Simulation summary

## SrNi2Ga2 (I4/mmm)
HSE06 results
remark: doubtful: it relaxed to a cell whose proportions differ from the given one's by over 8%
electronic density of states near the Fermi level (within about 0.2 eV): 0.402 states/eV per atom

## HgInGa4Se8 (P-42m)
GGA-PBEsol results
ρ_calc: 5.626 g/cm^3
nearest-neighbor distance averaged over all atoms: 2.494 Å
a-axis length: 5.597 Å
average Hg-site bond length (4 nearest neighbors): 2.657 Å

## LuAlCl6 (C2)
r²SCAN+D3(BJ) results
remark: doubtful
reciprocal of the direction-averaged inverse hole effective mass: 1.768 m₀

## chalcopyrite cadmium germanium phosphide, +2.4% biaxial strain in the (110) plane, other dimensions held
HSE06 results
computed direct gap Eg,dir: 1.400 eV
median optical transition energy: 4.603 eV
strain energy Es: 13.20 meV per atom
half-trace of the in-plane stress tensor (compression negative): 3.821 GPa
lab value: unstrained CdGeP2 (I-42d): band gap = 1.8 eV

## PbCa₂Ba (Cmcm)
MACE-MPA-0 (machine-learned potential) results
remark: doubtful: it relaxed to a cell whose proportions differ from the given one's by over 8%
Voigt–Reuss–Hill shear modulus: 12.54 GPa
polycrystalline Young's modulus (Hill): 31.83 GPa
νH: 0.269
longitudinal wave velocity of the polycrystalline aggregate: 3.034 km/s
polycrystalline shear wave velocity: 1.706 km/s
Debye temperature from elastic wave velocities: 164.0 K

## Zn₄Cd₃S₃Te₄ (R3m)
Stillinger-Weber (force field) results
K0: 68 GPa

## NbBiCa₂O₆ (C2/m)
HSE06 results
computed band gap: 2.93 eV

## WInO4 (P-3m1)
GGA-PBEsol results
remark: doubtful
reciprocal of the direction-averaged inverse hole effective mass: 2.555 m₀

## carbon ditelluride (CTe₂) (Pbcn), +1.2% biaxial strain in the (001) plane
HSE06+D3 results
computed band gap: 1.70 eV

## Sn₂LaCsO₆ (P4/mmm)
SevenNet-0 (machine-learned potential) results
cell volume per atom: 14.3 Å3/atom

## Al₅Mn₃ (Cmmm)
GGA-PBEsol results
cell volume per atom: 13.4 Å3/atom

## carbon diselenide (CSe₂) (Pbcn)
HSE06+D3 results
computed band gap: 3.14 eV

## MoRb₄S₄ (P4̄3m), +2.4% shear strain between [110] and [001]
r²SCAN results
nearest-neighbor distance averaged over all atoms: 2.782 Å
shortest bond length from Mo to its first coordination sphere: 2.317 Å
distance from Mo to its farthest first-shell neighbor: 2.318 Å

## Sn₃ZrSe₈, nanosheet
GGA-PBEsol results
a-axis length: 3.766 Å
b lattice parameter: 13.24 Å
nearest-neighbor distance averaged over all atoms: 2.693 Å
thickness t measured between outermost atomic centres: 3.240 Å

## Zn₂Cu₉Ge (P4/mmm)
HSE06 results
cell volume per atom: 12.6 Å3/atom

## GaSc₂YN₄ (Pmmm)
HSE06 results
computed band gap: 1.61 eV

## molybdenum mononitride (MoN) (P6₃/mmc), -1.5% biaxial strain in the (11-20) plane, other dimensions held
r²SCAN results
computed band gap: 0.00 eV
lab value: unstrained MoN (P63mc): band gap = 0 eV (a metal, no gap)

## strontium stannate (SrSnO₃) (Imma), +1% biaxial strain in the (100) plane
SevenNet-l3i5 (machine-learned potential) results
strain energy Es: 2.500 meV per atom
half-trace of the in-plane stress tensor (compression negative): 2.862 GPa

## HfLi₂K₂Se₄ (C2/m)
rev-vdW-DF2 results
remark: doubtful
reciprocal of the direction-averaged inverse hole effective mass: 0.538 m₀

## Au₄CoRu₄ (I4/mmm), -3.6% biaxial strain in the (100) plane
MS0 results
magnetization M: 0.49 μ_B/atom

## HgCdGe₂P₃As (P1)
GGA-PBEsol results
lowest photon energy hν with α ≥ 10 μm⁻¹: 1.383 eV
reflectance R at λ = 589 nm: 43.09 %
refractive index at 589 nm: 3.858
optical extinction coefficient at a wavelength of 589 nm: 1.875
refractive index at 193 nm: 1.262
optical extinction coefficient at a wavelength of 193 nm: 2.391

## xenon (Xe) (P6₃/mmc), at 1.5 GPa
LDA results
reciprocal of the direction-averaged inverse hole effective mass: 0.893 m₀

## Ni₅Co (Cmmm)
PET-OMat-S (machine-learned potential) results
wavenumber of the lowest-lying optical phonon at the Brillouin zone centre (negative if imaginary): 183.4 1/cm

## CsRbK2Pt2Te4 (C2), -1% biaxial strain in the (010) plane
HSE06 results
distance from Pt to its farthest first-shell neighbor: 2.646 Å
strain perpendicular to the (010) plane: 0.527 %

## Ta₂Y₃N₅O₂ (I4/mmm), at 10 GPa
GGA-PBEsol results
remark: doubtful: the gap is so narrow that the bands may be inverted
reciprocal of the direction-averaged inverse hole effective mass: 0.134 m₀

## GaCd₂CuS₄ (Pmn2₁)
PET-OMat-S (machine-learned potential) results
formation energy: -0.60 eV/atom

## ZrHfBa₂F₁₂ (C222), +0.5% biaxial strain in the (100) plane
GGA-PBEsol results
remark: doubtful
reciprocal of the direction-averaged inverse hole effective mass: 1.768 m₀

## AlAu₅NiRu (Pmm2), on the lattice of RuNiCu5Al
r²SCAN results
nearest-neighbor distance averaged over all atoms: 2.530 Å
average Au-site bond length (12 nearest neighbors): 2.570 Å

## Fe₂Sb₃ (R3̄c), -1.5% biaxial strain in the (0001) plane
r²SCAN+rVV10 results
remark: doubtful
M_orb for the most magnetic atomic species: 0.098 μ_B
strain energy Es: 3.082 meV per atom
half-trace of the in-plane stress tensor (compression negative): -1.706 GPa

## Sr2SeI2 (P-3m1), on the lattice of Sr2TeI2
r²SCAN+D3(BJ) results
nearest-neighbor distance averaged over all atoms: 3.258 Å
average Se-site bond length (6 nearest neighbors): 3.237 Å

## Sn₂Cd₂Sb₃P (C2)
r²SCAN results
remark: doubtful: it includes the strain energy of another functional's geometry
formation energy: -0.09 eV/atom

## CoIr₃ (I4/mmm), -2% uniaxial strain along [001]
HSE06 results
magnetization M: 0.68 μ_B/atom